Calculated properties

Compound  Symmetry  Case  Method  Remark  Result  experiment
cubic RhSn₂  Fm3̄m  +1% biaxial strain in the (001) plane  PET-MAD-S 1.6 (machine-learned potential)  -  lowest optical phonon at the zone centre (negative if imaginary) 138.0 cm⁻¹  -
InPSSe3  P1  -  PBEsol  -  hole mass (harmonic mean over directions) 0.651 m_e; shear modulus (Hill average) 11.53 GPa; Young's modulus (Hill average) 29.14 GPa; Poisson's ratio (Hill average) 0.264; longitudinal speed of sound in a polycrystal 2.873 km/s  -
tetragonal silicon ditelluride (SiTe₂)  I4̄2d  +0.8% uniaxial strain along [001]  r2SCAN  -  lattice constant a 6.449 Å; lattice constant c 9.981 Å; density 4.533 g/cm³; mean distance to the nearest neighbour 2.529 Å; shortest distance from Si to its first shell of neighbours 2.529 Å; longest distance from Si to its first shell of neighbours 2.529 Å  unstrained SiTe2 (CdI2 type, P-3m1): density = 4.39 g/cm³ (pycnometry)
orthorhombic Cs₂Pt₃Se₄  Fmmm  -  MS2  doubtful: it includes the strain energy of another functional's geometry  formation energy -0.70 eV/atom  -
SnGeSi6  Pm  +2.25% shear strain between [100] and [001]  LDA  -  energy relative to the unstrained cell 1.484 meV/atom; shear stress 0.998 GPa  -
orthorhombic Ca₂PdO₄  Cmmm  -  SevenNet-l3i5 (machine-learned potential)  -  bulk modulus 94 GPa  -
orthorhombic In₄NSb₂As  Pmm2  -  PET-OMAD-S (machine-learned potential)  -  volume 27.3 Å³/atom  -
cubic magnesium iron hexahydride (Mg₂FeH₆)  Fm3̄m  -  vdW-DF  doubtful  hole mass (harmonic mean over directions) 6.364 m_e  -
zinc blende magnesium telluride  -  +1.6% uniaxial strain along [001]  mBJ  -  calculated band gap 3.44 eV  unstrained MgTe (F-43m): band gap = 3.5 eV (quoted in the Experimental column of Table 1)
hexagonal KBrCl₂  P6₃/mmc  -  r2SCAN  -  formation energy -1.22 eV/atom  -
Pd5Au2Cu  I4/mmm  -  EAM (force field)  -  shear modulus (Hill average) 43.53 GPa; Young's modulus (Hill average) 120.6 GPa; elastic constant C11 248.0 GPa; elastic constant C12 119.0 GPa; elastic constant C13 160.1 GPa; elastic constant C33 208.9 GPa  -
tetragonal MgAg₂SnSe₄  I4̄2m  +1% biaxial strain in the (100) plane  HSE06  -  calculated smallest direct gap 1.025 eV; energy relative to the unstrained cell 0.664 meV/atom; mean in-plane stress, positive in tension 0.383 GPa  -
Ca2Ge  Fm-3m  +1.5% biaxial strain in the (001) plane  HSE06  -  calculated band gap 1.00 eV  -
orthorhombic BaAlGaSe₄  Ama2  +1.5% uniaxial strain along [001]  r2SCAN  without LO-TO splitting  highest zone-center phonon 388 cm-1  -
cubic BaAg₄La  F4̄3m  -  HSE06  -  volume 25.3 Å³/atom  -
trigonal In₃TeIS  P3m1  on the lattice of In3TeSeS  HSE06  -  calculated band gap 0.00 eV  -
orthorhombic MgHg₂Se₂Te  Imm2  -  PET-OMat-S (machine-learned potential)  -  shear modulus (Hill average) 13.07 GPa; Young's modulus (Hill average) 35.19 GPa; Poisson's ratio (Hill average) 0.345; longitudinal speed of sound in a polycrystal 2.985 km/s; transverse speed of sound in a polycrystal 1.450 km/s; elastic Debye temperature 153.4 K  -
hexagonal Ru₄RhAl  P6̄m2  -  PBEsol  -  resistivity at 300 K 23.2 μΩ cm  -
orthorhombic ordered In₀.₆Al₀.₄As₀.₄P₀.₆  Imm2  -  vdW-DF3-opt1  -  calculated smallest direct gap 0.673 eV  -
monoclinic GaAlSSe₂  Cc  -3% biaxial strain in the (001) plane  PBE0-1/3  -  calculated band gap 4.59 eV  -
BaAuGe3  I4mm  -  r2SCAN  -  density of states within about 0.2 eV of the Fermi level 0.230 states/eV per atom  -
cubic CaPdF₆  Fm3̄m  +2% biaxial strain in the (111) plane  vdW-DF-cx  -  volume 18.2 Å³/atom  unstrained CaPdF6 (R-3): volume = 14.18 Å³/atom (diffraction)
orthorhombic Pt₄AgTi₄Cu  Pmm2  -  PBEsol  -  density of states within about 0.4 eV of the Fermi level 0.893 states/eV per atom; shear modulus (Hill average) 72.52 GPa; Young's modulus (Hill average) 193.2 GPa; highest zone-centre vibration of the computed cell 280.1 cm⁻¹; Poisson's ratio (Hill average) 0.332; longitudinal speed of sound in a polycrystal 4.760 km/s  -
rhombohedral TaW₂B₆  R3̄m  -0.5% uniaxial strain along [11-20]  WC  -  density of states within about 0.2 eV of the Fermi level 0.303 states/eV per atom  -
HgGa2Se2  R-3m  -  r2SCAN  without LO-TO splitting  highest zone-center phonon 308 cm-1  -
Mg3Te2S  Cc  at 1.5 GPa  r2SCAN  without LO-TO splitting  highest zone-center phonon 335 cm-1  -
cubic MnIrCoGe  F4̄3m  -  LDA  -  formation energy -0.12 eV/atom  -
orthorhombic TiMo₆Ga  Amm2  -  PET-OMat-S (machine-learned potential)  -  formation energy -0.07 eV/atom  -
tetragonal Cu₂ZnGeTe₄  I4̄  +2% uniaxial strain along [100], other dimensions held  r2SCAN  without LO-TO splitting  highest zone-center phonon 208 cm-1  -
Rb3Cr3SeS5  Cm  -  PBEsol  -  Poisson's ratio (Hill average) 0.256; longitudinal speed of sound in a polycrystal 4.911 km/s; transverse speed of sound in a polycrystal 2.812 km/s; elastic Debye temperature 335.8 K  -
orthorhombic AgGaSTe  I2₁2₁2₁  -  HSE06  -  formation energy -0.48 eV/atom  -
trigonal Ni₂In₃  P3̄m1  -1.6% uniaxial strain along [11-20]  mBEEF  -  density of states within about 0.2 eV of the Fermi level 0.308 states/eV per atom  -